r2SCAN meta-GGA predicts that P5 Pd9 Sr1 [P6$_3$/mmc] has a volume of 17 Å³/atom.

r2SCAN+rVV10 gives β-magnesium hydride [Pa-3] a volume of 9 Å³/atom. When MgH2 (P42/mnm) is measured, the volume is 10.27 Å³/atom (diffraction).

r2SCAN meta-GGA predicts that silver tetraiodomercurate [I-42m] has a volume of 39 Å³/atom. As measured, Ag2HgI4 (I-4) has a volume of 36.01 Å³/atom (diffraction).

HSE06 hybrid DFT gives Na2TiMoO6 [R3] a volume of 12 Å³/atom.

r2SCAN+rVV10 gives Na1 O4 Rb1 S1 [Cm] a volume of 15 Å³/atom.

r2SCAN meta-GGA predicts that B4 Co1 Y1 [Pbam] has a volume of 10 Å³/atom.

r2SCAN+rVV10 gives Rh1 Zr2 [I4/mmm] a volume of 19 Å³/atom.

r2SCAN meta-GGA predicts that lead bismuth oxyiodide [Cmcm] has a volume of 23 Å³/atom.

r2SCAN meta-GGA gives F6 Sc1 Tl3 [R-3] a volume of 19 Å³/atom.

r2SCAN meta-GGA predicts that RbBiB2O6 [Ama2] has a volume of 14 Å³/atom.

r2SCAN meta-GGA predicts that BaOs2P2 [I4/mmm] has a volume of 20 Å³/atom.

r2SCAN meta-GGA predicts that Ag2O [P42/mnm] has a volume of 16 Å³/atom. As measured, Ag2O (Pn-3m) has a volume of 17.98 Å³/atom (diffraction).